Simulation summary

HSE06 gives a substitutional nitrogen impurity (N_O) in amorphous In-Ga-Zn-O of composition In:Ga:Zn = 1:2:1 (O site originally coordinated by two Ga (1.84, 1.87 Å) and one Zn (2.33 Å), Fermi level at the CBM, referenced to ½N2 and ½O2) (remark: a learned potential made the glass; not checked against measurements, and a related check on crystals missed; one site in one model) an E_form, charge state +1 of 5.57 eV and an E_form, charge state -1 of 3.77 eV.

TASK on r2SCAN+rVV10 geometries gives an MFM capacitor at 0 V (ferroelectric: tetragonal P4mm PbTiO3 (001), both electrodes: Pt (001)) (16 cation planes thick, ending in TiO2 below and PbO above, fcc Pt strained to fit the film, abrupt single-domain model, polarized away from the top interface) (remark: not checked against measurements; a band edge is near the Fermi level in r2SCAN+rVV10, so carriers may spill into the film) an internal electric field along the film normal (positive along the polarization) of -4.0 MV/cm.

LDA predicts that antipolar orthorhombic (Pbca) HfO2 with Ba on 3.12% of the cation sites and compensating vacancies on 1.56% of the O sites (clamped to the polar phase's (001) plane at -1% biaxial strain, in its own lowest orientation, one quasi-random Hf31BaO63 cell) (remark: not checked against measurements) has an energy relative to the polar orthorhombic Pca2_1 film of -22.6 meV per formula unit.

r2SCAN on HSE06 geometries predicts that a missing Si atom in tetragonal hafnium silicate (I41/amd) (charge -1, spin 1/2, about C1 symmetry, nucleus: O with 1 Si at 1.63 Å and 2 Hf at 2.14 to 2.22 Å, 2.65 Å from the atom with the most spin) has an atomic spin population (Voronoi partitioning) of 0.020 electrons.

harmonic transition-state theory on rev-vdW-DF2 predicts that the elementary step Al(C2H5)3F* → Al(C2H5)2F* + C2H5* on Al-terminated γ-phase TiAl(110) (remark: this method missed its lab check on barriers) has a log10 of the forward rate constant in s⁻¹ at 200 °C of 4.7, a log10 of the forward rate constant in s⁻¹ at 300 °C of 5.9, a log10 of the forward rate constant in s⁻¹ at 400 °C of 6.8 and a common logarithm of the rate constant of the back reaction in s⁻¹ per site, at 300 °C and unit coverages of 3.8.

rev-vdW-DF2 predicts that the reaction Ru(C2H5)Cp(CO)2* + H* → Ru(C2H5)(CO)2* + CpH* on Ru(10-15) (remark: this method puts whole depositions too far uphill) has a reaction energy with each species adsorbed separately of -1.45 eV.

ωB97M-V//PBE0-D3(BJ) gives the gas-phase reaction cyclo[CH2CH2CH2CH2CH2CH2CH2CH2] → cyclo[CH2CH2CH2CH2CH2CH2CHCH] + H2 (remark: not checked against measurements) a reaction enthalpy ΔrH at T = 298 K of 121.7 kJ/mol.

CCSD(T)//ωB97X-D3(BJ) predicts that dissociative electron attachment to gas-phase SiH2F2 yielding SiH2F⁻ + F (remark: not checked against measurements) has an Eth (thermochemical, 0 K) of 5.40 eV.

r2SCAN+rVV10 predicts that polar o-Hf0.5Zr0.5O2 with 6.25% of the cations replaced by Ge (Hf15Zr15Ge2O64 SQS (one configuration), (111) film strained biaxially by +1%, collective polarization reversal, o-t-o path) (remark: the tetragonal structure is distorted) has a volume per cation at the transition state of 33.83 Å^3 and a calculated band-gap energy (at the transition state) of 4.58 eV.

r2SCAN+rVV10 gives PH3/hydroxylated m-ZrO2(-111), bridging OH density 4.5 nm⁻² (molecularly adsorbed at 0.75 per nm²) a total Bader charge summed over the adsorbate atoms, net of nuclear charge of 0.05 e and a change in vacuum level on adsorption of -0.27 eV.

r2SCAN predicts that an O atom (bonded to 2 In and 2 Zn; 3.87 Å from the defect) at an O vacancy holding one H (charge +1; as H on metal; the missing O was bonded to 3 In and 1 Zn; nearest metals Zn at 1.9 Å, In at 2.2 Å, In at 2.3 Å, In at 2.7 Å and Zn at 3.6 Å) in amorphous In-Ga-Zn oxide (In:Ga:Zn = 1:1:2) (remark: not checked against measurements; a learned potential made the glass; includes a lasting rearrangement of the glass; without the cell's charged background, about 0.2 eV higher per unit of positive charge; with the core hole its sign may differ) has a ΔEB(O 1s, initial state) with respect to the pristine-film O average of -0.28 eV and an O 1s binding energy shift without final-state effects, relative to the same atom in the absence of the defect of -0.25 eV.

r2SCAN-D4/SMD//B3LYP-D4 predicts that the aqueous cleavage of the In-O bond of In(OH)2(H2O)-OZn(OH)(H2O)2 (a cluster model of an oxide of In, Ga, Zn or Sn, such as IGZO or ITO) by HF2⁻ (extra explicit waters: 3, etchant: 1 M, path: new group binds to the metal first) (remark: this method missed its lab check; includes the metal's uptake of water; the metal may hold too few waters; forms with a further bridge, which can be much lower, were left out) has a G(INT3) − G(separated reactants) at 25 °C with the bond intact and a new non-water group bound to the metal of -37.8 kJ/mol, a free energy of the In–O bond-breaking transition state TS4 relative to the isolated reactants at 25 °C of -28.9 kJ/mol and a product-complex free energy at 25 °C, referenced to the free reactants of -37.2 kJ/mol.

r2SCAN+SOC predicts that B2 ScAu (DFT-r2SCAN optimised crystal structure) (remark: the lattice has imaginary phonons at 295 K in one or more functionals) has a Fermi velocity averaged over the Fermi surface of 6.34 ×10⁵ m/s.

TASK gives the hydrogen–oxygen-vacancy complex in the vicinity of the Si(001)–HfO2 interface (0.3 Å into the amorphous HfO2 from interface 1, the upper (001) face of Si against HfO2) (remark: one site in one model; the passivant doesn't stay bonded at the defect; includes a wider rearrangement of the stack; its depth differs with its charge; the same calculation in HSE06 missed its lab check) a Fermi energy relative to the Si VBM at which charge states +3 and +1 are equally stable of 0.66 eV.

scalar-relativistic r2SCAN gives an isolated pair of neutral He and B atoms (lowest electronic state found) a highest occupied orbital eigenvalue εH at 1.2 Å of -4.75 eV, a highest occupied orbital eigenvalue εH at 1.3 Å of -4.62 eV, a highest occupied orbital eigenvalue εH at 1.4 Å of -4.53 eV, a highest occupied orbital eigenvalue εH at 1.5 Å of -4.47 eV, a highest occupied orbital eigenvalue εH at 1.6 Å of -4.44 eV and a highest occupied orbital eigenvalue εH at 1.8 Å of -4.44 eV.

r2SCAN+rVV10 + transition-state theory with a kT/h prefactor gives an O vacancy near the interface of nitrided SiO2 on Si(001) (1.2 Å into the amorphous SiO2 from interface 1, total charge 0, reaction: Si-Si + H2 → Si-H + H-Si) (remark: one path at one site in one model; not checked against measurements) a log10(kf/s⁻¹) with zero-point energy correction at 125 °C of -17.5, a log10(kf/s⁻¹) with zero-point energy correction at 400 °C of -4.9, a zero-point-corrected log10 of the reverse reaction rate in s⁻¹ at 125 °C of -13.0 and a zero-point-corrected log10 of the reverse reaction rate in s⁻¹ at 400 °C of -2.2.

r2SCAN+rVV10 predicts that a Ta atom occupying a W lattice site in 2H-tungsten diselenide (P63/mmc) has a tantalum Bader net charge at a total defect charge of -1 of 1.60 e.

r2SCAN+rVV10 gives a Cl atom (bonded to Ti of the surface; one of 2 alike) of reacted SiH2Cl2 (split into SiH2 (on Si and Ti) and 2 × Cl (on Ti)) on bare TiSi2 (001) substrate (C54 phase) (areal coverage of 0.64 per square nanometer) (remark: the thin slab distorts; the surface is metastable, as it has a lower form; other products may be lower) a bond length between adsorbate Cl and surface Ti of 2.26 Å and a z − z(top heavy atom of the adsorbate-free surface) of 2.4 Å.

r2SCAN + T-matrix and Boltzmann transport predicts that Cr on B's site in cubic BAs (F-43m) (charge +1, 2 unpaired electrons, no free-carrier scattering, 1e20 defects/cm³) (remark: this method missed its lab check on dopants that give free carriers; leaves out scattering by the defect's spin or reorientation) has an average phonon-defect relaxation rate 1/τ at 1.5 THz, force-constant change only of 0.75 ns⁻¹, an average phonon-defect relaxation rate 1/τ at 2 THz, force-constant change only of 2.8 ns⁻¹, an average phonon-defect relaxation rate 1/τ at 3 THz, force-constant change only of 43 ns⁻¹, an average phonon-defect relaxation rate 1/τ at 4 THz, force-constant change only of 150 ns⁻¹, an average phonon-defect relaxation rate 1/τ at 6 THz, force-constant change only of 73 ns⁻¹ and an average phonon-defect relaxation rate 1/τ at 8 THz, force-constant change only of 51 ns⁻¹.

RPBE//rev-vdW-DF2 gives SiH3Br surface species on a TaSi2(10-12) slab with silicon termination (remark: the same calculation in rev-vdW-DF2 missed its lab check) a ΔE_ads (negative for stable adsorption) of 0.15 eV and a formation energy relative to SiH4(g), HBr(g) and H2(g) of -0.53 eV.

r2SCAN-D4//ωB97X-D3(BJ) gives the gas-phase dissociative electron attachment e⁻ + SnCl2(SMe2) → SnCl2⁻ + Me2S (remark: not checked against measurements) an Eth (thermochemical, 0 K) of -0.75 eV.

rev-vdW-DF2 gives tetragonal palladium oxide (P42/mmc) a mean atomic volume of 12.7 A^3/atom. As measured, it has a volume of 12.23 Å³/atom (diffraction).

PBE0-D3(BJ) predicts that the gas-phase reaction AsH2(vinyl) → AsH + C2H4 has a magnitude of the imaginary vibrational frequency at the first-order saddle point of 986 cm^-1, a d(As-H) of the breaking bond in the transition state of 1.886 Å, a d(As-C) of the breaking bond in the transition state of 2.023 Å and a forming C-H bond length in the transition state of 1.177 Å.

HSE06 on r2SCAN geometries gives an In atom (with a share of the trapped electrons; neighbours O at 2.21 and 2.41 Å; nearest metal Zn at 3.42 Å; 3.1 Å from the defect) at interstitial H (charge -1; as a hydroxyl; nearest metals Ga at 2.4 Å, In at 2.5 Å, In at 2.7 Å, In at 2.9 Å and In at 3.1 Å) in amorphous InGaZnO4 (remark: such values missed their lab check, which had only other elements; a learned potential made the glass; metals trap two of the electrons, and in HSE06 such forms are almost never as stable as charge +1; includes a lasting rearrangement of the glass) a ¹¹⁵In NQCC (C_Q) of -312 MHz and an asymmetry parameter of the nuclear quadrupole interaction of 0.55.